When C5H14ClN3 (P21/c, No. 14) is calculated with HSE06+D3, the length of lattice vector a is 6.978 Å, the b is 12.86 Å, the c-axis length is 10.01 Å, the crystallographic density Dx is 1.267 g cm⁻³, the mean distance to the closest neighbouring atom is 1.160 Å and the angle between the a and c axes of the conventional cell is 117.8 degrees. In experiments on it, a = 6.969 Å (120 K, X-ray diffraction, on the paper's own axes).
We ran PBEsol on Cu3Ni4Co (P2/m, No. 10) and found that its length of lattice vector a is 4.298 Å, its b is 2.459 Å, its c-axis length is 8.110 Å, its crystallographic density Dx is 9.383 g cm⁻³, its mean distance to the closest neighbouring atom is 2.444 Å and its angle between the a and c axes of the conventional cell is 90.28 degrees.
We ran r2SCAN on SnSiN2 (Ima2) (at 5 GPa) and found that its length of lattice vector a is 5.434 Å, its b is 7.402 Å, its c-axis length is 4.861 Å, its crystallographic density Dx is 5.939 g cm⁻³, its mean distance to the closest neighbouring atom is 1.864 Å and its d_min(N–first shell) is 1.711 Å.
When CuNi4Pt5 (P4/mmm, No. 123) is calculated with PBEsol, the length of lattice vector a is 2.687 Å, the c-axis length is 17.88 Å, the crystallographic density Dx is 16.38 g cm⁻³ and the mean distance to the closest neighbouring atom is 2.603 Å.
We ran r2SCAN on BiLi3Te4 (I4/mmm, No. 139) and found that its length of lattice vector a is 6.058 Å, its c-axis length is 11.90 Å, its crystallographic density Dx is 5.630 g cm⁻³ and its mean distance to the closest neighbouring atom is 2.947 Å.
When β-MoMgO4 (+3% uniaxial strain along [100]) is calculated with HSE06, the length of lattice vector a is 10.60 Å, the b is 9.190 Å, the c-axis length is 6.996 Å, the crystallographic density Dx is 3.756 g cm⁻³, the mean distance to the closest neighbouring atom is 1.802 Å and the d_min(Mo–first shell) is 1.726 Å.
When C8H6Br4 (P-1, No. 2) (at 8 GPa) is calculated with HSE06+D3, the length of lattice vector a is 3.770 Å, the b is 6.765 Å, the c-axis length is 8.060 Å, the crystallographic density Dx is 3.514 g cm⁻³, the mean distance to the closest neighbouring atom is 1.329 Å and the d_min(C–first shell) is 1.077 Å. Measurements on C8H6Br4 (P-1) find a = 4.354, b = 7.367, c = 8.714 Å (single crystal, 100 K, single-crystal X-ray diffraction, on the paper's own axes).
We ran HSE06 on AgCuSbO3 (Pc, No. 7) and found that its length of lattice vector a is 6.087 Å, its b is 6.011 Å, its c-axis length is 10.30 Å, its crystallographic density Dx is 6.911 g cm⁻³, its mean distance to the closest neighbouring atom is 1.984 Å and its angle between the a and c axes of the conventional cell is 119.5 degrees.
When ordered Cs0.5Na2Li0.5Bi (P3m1, No. 156) is calculated with r2SCAN, the length of lattice vector a is 5.385 Å, the c-axis length is 11.35 Å, the crystallographic density Dx is 3.785 g cm⁻³ and the mean distance to the closest neighbouring atom is 3.184 Å.
We ran PBEsol on ordered Y2Sn0.5Si0.5S (I-4m2, No. 119) and found that its length of lattice vector a is 5.746 Å, its c-axis length is 11.41 Å, its crystallographic density Dx is 4.995 g cm⁻³ and its mean distance to the closest neighbouring atom is 2.804 Å.
We ran r2SCAN on Al5RuSc (P4/mmm, No. 123) and found that its length of lattice vector a is 4.204 Å, its c-axis length is 6.710 Å, its crystallographic density Dx is 3.933 g cm⁻³ and its mean distance to the closest neighbouring atom is 2.613 Å.
When wurtzite GeC (P63mc) (-2.25% biaxial strain in the (0001) plane) is calculated with PBEsol, the length of lattice vector a is 3.145 Å, the c-axis length is 5.321 Å, the crystallographic density Dx is 6.167 g cm⁻³, the mean distance to the closest neighbouring atom is 1.941 Å, the d_min(C–first shell) is 1.941 Å and the d_max from C to its first coordination shell is 1.976 Å.
We ran HSE06 on SiO2 (P6322, No. 182) (-2% uniaxial strain along [1-100]) and found that its length of lattice vector a is 5.011 Å, its c-axis length is 8.574 Å, its crystallographic density Dx is 2.124 g cm⁻³, its mean distance to the closest neighbouring atom is 1.604 Å, its d_min(O–first shell) is 1.601 Å and its d_max from O to its first coordination shell is 1.609 Å. In the lab, unstrained SiO2 (LHP tridymite, P6322) shows a = 5.05, c = 8.26 Å (high-temperature phase, listed with 400 C). In the lab, unstrained SiO2 (amorphous, fused quartz) shows a density of 2200 kg/m³, or 2.2 g/cm³ (298 K).
When Au3In (I4/mmm) is calculated with r2SCAN, the length of lattice vector a is 4.177 Å, the c-axis length is 8.437 Å, the crystallographic density Dx is 15.92 g cm⁻³ and the mean distance to the closest neighbouring atom is 2.953 Å.
When Ga3InN3Sb (Cm, No. 8) (-2.4% biaxial strain in the (001) plane) is calculated with r2SCAN, the length of lattice vector a is 14.73 Å, the b is 3.328 Å, the c-axis length is 6.381 Å, the crystallographic density Dx is 5.537 g cm⁻³, the mean distance to the closest neighbouring atom is 2.013 Å and the d_min(In–first shell) is 2.156 Å.
We ran r2SCAN+D3(BJ) on C6H4ClNO (P21, No. 4) and found that its length of lattice vector a is 7.208 Å, its b is 3.736 Å, its c-axis length is 11.40 Å, its crystallographic density Dx is 1.571 g cm⁻³, its mean distance to the closest neighbouring atom is 1.200 Å and its angle between the a and c axes of the conventional cell is 102.9 degrees.